When barium orthothiosilicate (P2$_{1}$/m, #11) is calculated with r2SCANh, the formation enthalpy is -1.93 eV per atom.
We ran r2SCAN+U on vanadium(IV) oxide (I4/m, #87) and found that its formation enthalpy is -2.45 eV per atom. In the lab, VO2 (α) shows a formation enthalpy of -715.5 kJ/mol (298 K).
We ran PBE0 on rubidium fluoroberyllate (Pnma, #62) and found that its formation enthalpy is -3.19 eV per atom.
When Li3LuF6 (R3) is calculated with r²SCAN, the formation enthalpy is -3.59 eV per atom.
We ran rev-vdW-DF2 on PtSnBr$_{4}$Cl$_{2}$ (P1, #1) and found that its formation enthalpy is -0.58 eV per atom.
When strontium metaborate (C2/c, #15) is calculated with r²SCAN, the formation enthalpy is -2.91 eV per atom.
We ran r2SCAN+U+rVV10 on CoCr$_{2}$Br$_{6}$ (Pnn2, #34) and found that its formation enthalpy is -0.81 eV per atom.
When 2H-WSe2 (P63/mmc) is calculated with r2SCAN+D4, the formation enthalpy is -0.59 eV per atom. As measured, it has a formation enthalpy of -190 kJ/mol (at 298 K).